According to PBE+D3(BJ), rhombohedral SnGe₅N₈ (space group No. 166) (biaxially strained by -1.6% in the (112̄0) plane) has a calculated band gap of 1.56 eV. According to revTPSS, rhombohedral InGa₂AlO₆ (space group No. 146) (remark: doubtful: it includes the strain energy of another functional's geometry) has an energy of formation of -2.09 eV per atom. According to DFT-PBEsol, monoclinic VReS₂Te₂ (space group No. 6) (cell parameters taken from MoReS₂Te₂) has a calculated band gap of 0.00 eV. According to DFT (r2SCAN), rhombohedral Mg₂CaHgTe₄ (space group No. 160) (remark: doubtful: it includes the strain energy of another functional's geometry) has an energy of formation of -0.92 eV per atom. At the DFT-PBEsol level, cubic Na₂KAlF₆ (space group No. 225) shows an energy of formation of -3.01 eV per atom. At the vdW-DF-cx level, AlB2-type NbB₂ (space group No. 191) shows a density of states within about 0.2 eV of the Fermi level of 0.331 states/eV per atom and a mean Fermi velocity of 8.315 10⁵ m/s. According to DFT (r2SCAN), FeB-type TiSi (space group No. 62) has a density of states within about 0.2 eV of the Fermi level of 0.265 states/eV per atom. According to rev-vdW-DF2, monoclinic PbCdI₄ (space group No. 10) has an energy of formation of -0.89 eV per atom. According to rev-vdW-DF2, Sr2InTaO6 (space group Fm-3m) has a volume of 13.9 Å³ per atom. In experiments on Sr2InTaO6 (Fm-3m), the volume is 13.84 Å³/atom (diffraction). According to DFT-PBE, trigonal Ga₅AlN₆ (space group No. 156) has a lattice constant a of 3.203 Å, a lattice constant c of 15.63 Å, a density of 5.496 g/cm³ and a mean distance to the nearest neighbour of 1.950 Å. According to DFT (r2SCAN), LiAgAu2Cl8 (space group P-1) has a hole mass (harmonic mean over directions) of 2.693 m_e. At the DFT-PBE level, La2Co2GaB2 (space group C2/c) shows a lattice constant a of 16.17 Å, a lattice constant b of 5.944 Å, a lattice constant c of 10.16 Å and a β of the conventional cell of 113.5 °. According to DFT-PBE, hexagonal Mn₃Zn₉Si (space group No. 194) has an energy of formation of -0.02 eV per atom. At the MACE-MPA-0 (machine-learned potential) level, elpasolite K2LiScF6 (space group Fm-3m) (at 6 GPa) shows a volume of 12.7 Å³ per atom. At the LDA (VWN) level, orthorhombic LaGaO₃ (space group No. 74) (+1.5% axial strain in the [001] direction) shows a mean electron mass of 0.40 electron masses. According to PBE+D3, AgCuIn2Se2S2 (space group P-4) (-1.6% biaxial strain in the (100) plane) has a calculated band gap of 0.00 eV. At the DFT-PBE level, orthorhombic TaNbV₂O₁₀ (space group No. 38) (biaxially strained by +2% in the (001) plane) (remark: doubtful) shows a mean electron mass of 1.22 electron masses. According to DFT-PBEsol, cubic LiLu₄AlTe₈ (space group No. 216) has a calculated band gap of 0.00 eV. According to DFT (r2SCAN), orthorhombic KBaI₃ (space group No. 62) has an energy of formation of -2.04 eV per atom. At the PBE0@PBE level, orthorhombic AlGa₂N₃ (space group No. 44) (biaxially strained by +0.5% in the (001) plane) shows a calculated smallest direct gap of 4.402 eV. In the lab, AlGa2N3 (alloy, P63mc) shows a band gap of 4.09 eV (film, photoluminescence peak). According to PET-OMat-S (machine-learned potential), orthorhombic NbW₄ (space group No. 69) (remark: without LO-TO splitting) has a top optical phonon of 221 cm⁻¹. At the DFT-PBE level, monoclinic CoPd₃Si₄ (space group No. 6) (biaxially strained by +2.4% in the (001) plane) shows a calculated band gap of 0.00 eV. According to DFT-PBE, hexagonal In₂CO (space group No. 187) has a density of states within about 0.2 eV of the Fermi level of 0.125 states/eV per atom. According to DFT-PBEsol, KNbO3 (space group P4mm) (-1% uniaxial strain along [100]) has a lattice constant c of 4.081 Å, a density of 4.691 g/cm³, a mean distance to the nearest neighbour of 2.088 Å, a shortest distance from K to its first shell of neighbours of 2.762 Å, a longest distance from K to its first shell of neighbours of 2.936 Å and a mean transverse strain of 0.317 %. When unstrained KNbO3 (perovskite type) is measured, the density is 4.62 g/cm³ (X-ray cell volume). When unstrained KNbO3 (tetragonal, P4mm) is measured, a = 3.997, c = 4.064 Å (phase above 224 C). According to SevenNet-l3i5 (machine-learned potential), Sr2HfNbO6 (space group I4/m) has a lowest optical phonon at the zone centre (negative if imaginary) of -59.24 cm⁻¹. According to PET-OMat-S+D3(BJ) (machine-learned potential), cubic Sr₂GaVO₆ (space group No. 225) has a lowest optical phonon at the zone centre (negative if imaginary) of -59.54 cm⁻¹. According to DFT (r2SCAN), hexagonal VMoN₂ (space group No. 187) has a density of states within about 0.2 eV of the Fermi level of 0.474 states/eV per atom and a mean Fermi velocity of 4.211 10⁵ m/s. At the DFT-PBE level, O3-NaScO₂ (biaxially strained by +1.5% in the (0001) plane) shows an energy relative to the unstrained cell of 4.813 meV/atom and a mean in-plane stress, positive in tension of 4.413 GPa. According to DFT-PBEsol, tetragonal Hf₂Zr₃O₁₀ (space group No. 139) (biaxially strained by -1% in the (001) plane) has a hole mass (harmonic mean over directions) of 0.715 m_e, an energy relative to the unstrained cell of 4.634 meV/atom and a mean in-plane stress, positive in tension of -6.569 GPa. According to DFT-PBEsol, ScF3 (space group R-3c) (remark: doubtful) has a volume of 16.3 Å³ per atom. Measurements on ScF3 (Pm-3m) find a volume of 16.15 Å³/atom (300 K, diffraction). According to DFT-PBEsol, tetragonal Lu₂Ga₂AlN₅ (space group No. 107) has a calculated smallest direct gap of 0.169 eV. At the HSE06@PBE level, BaHgF2Cl2 (space group R-3m) shows a calculated smallest direct gap of 4.569 eV.